| Compound | Space group | Case | Functional | Ionization energy [eV] | lab value |
|---|---|---|---|---|---|
| alpha-GeSe | Pnma | sheet, 2 layers | r²SCAN+rVV10 | 5.00 | GeSe (orthorhombic layered, Pnma): ionisation energy 5.48 eV (XPS) |
| BaCdSbF(100) surface | #129 | 4.6-Å-thick slab | DFT-PBE | 3.71 | - |
| K2BrI(110) surface | #123 | 14.8-Å-thick slab | PBE+rVV10L | 5.26 | - |
| MnBi2Te4 | #166 | two-dimensional (2D) nanosheet, 1L | r²SCAN+rVV10 | 4.97 | - |